First-principles data

| Formula | Space group | Case | Functional | Remark | Net magnetic moment [μB/atom] | measured |
|---|---|---|---|---|---|---|
| CsLiCoF₄ | P4/mmm | at 1.5 GPa | GGA-PBE | - | 0.00 | - |
| Rb₂CuVO₄ | Cmc2₁ | - | r2SCAN meta-GGA | - | 0.00 | - |
| CsSc₂CrF₁₀ | Pmma | - | PBE+U | - | 0.00 | - |
| Mn₂SSe | P3m1 | - | GGA-PBE | - | 2.46 | - |
| EuSrO₂ | P2/m | +2.4% uniaxial strain along [001] | GGA-PBE | - | 1.75 | - |
| CoTa₂ | Fm-3m | - | RPBE | - | 0.27 | - |
| L10 FeNi | - | +2% biaxial strain in the (001) plane | GGA-PBEsol | - | 1.63 | unstrained Fe0.5Ni0.5 (alloy, Fm-3m): saturation moment per atom = 1.69 μB (experimental value quoted from Swartzendruber et al.) |
| Ni₄MnCu₃ | I4/mmm | - | GGA-PBEsol | - | 0.58 | - |
| ZnCdCu₂F₈ | Cccm | - | r2SCANh | - | 0.17 | - |
| VSn₂S₆ | P-3m1 | +3% uniaxial strain along [0001], other dimensions held | rev-vdW-DF2 | - | 0.11 | - |
| Cs₃CoBr₅ | I4/mcm | +1% biaxial strain in the (001) plane | GGA-PBE | - | 0.33 | - |
| PbRuO₃ | I4/mcm | - | r2SCAN meta-GGA | - | 0.38 | - |
| NiO | F-43m | - | GGA-PBE | - | 0.85 | - |
| Li₂Mn₂BiO₆ | C2/m | - | PBE+U | - | 0.64 | - |
| CuZnS2 | P-6m2 | - | r2SCAN+D3(BJ) | - | 0.18 | - |
| MgEu₄Ni | F-43m | - | PBE+U | - | 4.94 | - |
| MnFe₂Ni₉ | P-3m1 | -0.75% biaxial strain in the (0001) plane | WC | - | 1.18 | - |
| La₂CoAlO₆ | P4/mmm | - | GGA-PBE | - | 0.02 | - |
| Fe₂AuNi | P2/m | - | optB88-vdW | - | 1.49 | - |
| Cu2Fe2Nb2O9 | P-3c1 | - | r2SCAN meta-GGA | - | 0.00 | - |
| LuCrAsS | P4/nmm | - | GGA-PBE | - | 0.00 | - |
| Fe6PdNi | P4/mmm | - | GGA-PBEsol | - | 2.10 | - |
| Li₂MnF₅ | C2/c | +1% uniaxial strain along [010] | TPSS | not the ground state | 0.50 | - |
| Sr₂GaMnO₅F | Pmmm | - | r2SCAN meta-GGA | not the ground state | 0.30 | - |
| LiCoHf₂F₁₁ | C2/m | - | r2SCAN meta-GGA | - | 0.20 | - |
| Mo₃CrN₄ | P2/m | - | GGA-PBEsol | - | 0.00 | - |
| MnAl₂O₄ spinel | Fd-3m | -2.4% biaxial strain in the (001) plane | mBJ | - | 0.00 | - |
| Ti2CrN3 | P-3m1 | +6.75% shear strain between [1-100] and [0001] | SCAN | - | 0.43 | - |
| MgMnSeTe | Pm | +2% uniaxial strain along [001] | GGA-PBEsol | - | 0.00 | - |
| BaSrFeBiO₆ | F-43m | -0.5% uniaxial strain along [110] | GGA-PBEsol | not the ground state | 0.30 | - |
| MnIn2TiO6 | P-6m2 | on the lattice of CoIn2TiO6 | DFT-LDA | - | 0.35 | - |
| IrMn₃F₁₂ | Im-3m | - | r2SCAN meta-GGA | - | 0.75 | - |